Task: estimate the optPBE-vdW result for monoclinic Cu2Al2SeS3 (space group Pm).
Answer: volume 24.7 Å³/atom

Q: What does GGA-PBEsol give for Cs2CaCdP2 (space group P-4m2)?
A: The volume is 30.5 Å³/atom.

As measured, unstrained V2O5 (Pmmn) has a volume of 12.80 Å³/atom (292 K, diffraction).
Task: estimate the LDA result for beta-V2O5 (uniaxial strain ∥ [100]: +2.4%).
Answer: volume 11.0 Å³/atom

Task: estimate the LDA result for rhombohedral WTe2 (space group R3m).
Answer: volume 24.1 Å³/atom

Q: What does r2SCAN+D3(BJ) give for tetragonal AuPt2Zn (space group I-4m2) ((001) in-plane biaxial strain of -3%)?
A: The volume is 15.0 Å³/atom.

Task: estimate the r2SCAN+SOC result for CsK2RbAu2P2 (space group Pm).
Answer: volume 30.9 Å³/atom

Q: What does HSEsol give for Mg2YSi2 (space group P4/mmm) (+0.8% biaxial strain in the (001) plane)?
A: The volume is 20.0 Å³/atom.

In the lab, Cu3N (Pm-3m) shows a volume of 13.87 Å³/atom (diffraction).
Q: What does HSE give for anti-ReO3 Cu3N?
A: The volume is 13.9 Å³/atom.

Q: What does r²SCAN give for orthorhombic Ga2AlN3 (space group Imm2) ((001) in-plane biaxial strain of -1%)?
A: The volume is 11.0 Å³/atom.

Q: What does GAM give for orthorhombic Nb3Mo5 (space group Cmmm)?
A: The volume is 16.6 Å³/atom.

Q: What does GGA-PBEsol give for tetragonal Al2GeSe (space group I-42d) ((001) in-plane biaxial strain of +1%)?
A: The volume is 23.9 Å³/atom.

Q: What does GGA-PBEsol give for rhombohedral KGeSb (space group R3m)?
A: The volume is 31.4 Å³/atom.

Measurements on RbNbO3 (P-1) find a volume of 17.27 Å³/atom (diffraction).
Q: What does r²SCAN give for tetragonal RbNbO3 (space group P4mm)?
A: The volume is 16.2 Å³/atom.

When Li3SbO4 (P2/c) is measured, the volume is 9.49 Å³/atom (293 K, diffraction).
Task: estimate the MACE-MPA-0 (machine-learned potential) result for cubic Li3SbO4 (space group P-43n).
Answer: volume 11.6 Å³/atom

Q: What does PET-MAD-S 1.6 (machine-learned potential) give for trigonal RbCdTlCl6 (space group P312)?
A: The volume is 32.7 Å³/atom.

Q: What does PET-OMat-S (machine-learned potential) give for BaCu2SiSe2Te2 (space group C2)?
A: The volume is 28.1 Å³/atom.

Q: What does GGA-PBEsol give for monoclinic Zn2HgBiI3 (space group Pm)?
A: The volume is 38.5 Å³/atom.

Q: What does HSE03+SOC give for TiV3C2P2 (space group P3m1)?
A: The volume is 11.1 Å³/atom.

Task: estimate the vdW-DF3-opt1 result for Hf3LiAl2 (space group P4/mmm).
Answer: volume 18.4 Å³/atom

Q: What does LDA give for triclinic CuAgIn2S2Se2 (space group P1)?
A: The volume is 23.6 Å³/atom.

Task: estimate the PET-OMat-S (machine-learned potential) result for monoclinic Mg2Sn2Se3Te (space group Cm) ((100) in-plane biaxial strain of -3%).
Answer: volume 25.2 Å³/atom

Task: estimate the HSE result for tetragonal Ga2MoWO8F2 (space group P-4m2) (uniaxial strain ∥ [100]: -0.8%).
Answer: volume 13.2 Å³/atom

Q: What does r²SCAN give for tetragonal Cs2PtH2 (space group I4/mmm)?
A: The volume is 26.4 Å³/atom.

Q: What does WC give for tetragonal Al4PAs3 (space group I-42m)?
A: The volume is 22.5 Å³/atom.